PET-OMAD-S (machine-learned potential) gives Ge3Si [P3m1] (remark: without LO-TO splitting) a top zone-centre optical mode of 389 cm-1. MACE-MPA-0 (machine-learned potential) gives ZnCr2O4 [I41/amd] (remark: doubtful; without LO-TO splitting) a top zone-centre optical mode of 610 cm-1. When ZnCr2O4 (cubic spinel, Fd-3m) is measured, the highest zone-centre phonon is 688 cm⁻¹ (single crystal, 300 K, Raman scattering). PBEsol predicts that rock-salt ZnO [Fm-3m] (-1% biaxial strain in the (001) plane) (remark: without LO-TO splitting) has a top zone-centre optical mode of 270 cm-1. In experiments on ZnO (P63mc), the highest zone-centre phonon is 552 cm⁻¹ (the silent B1 mode, at 10 K, by inelastic neutron scattering, on a single crystal). EAM (force field) gives TiTaMo [Imma] (remark: without LO-TO splitting) a top zone-centre optical mode of 442 cm-1.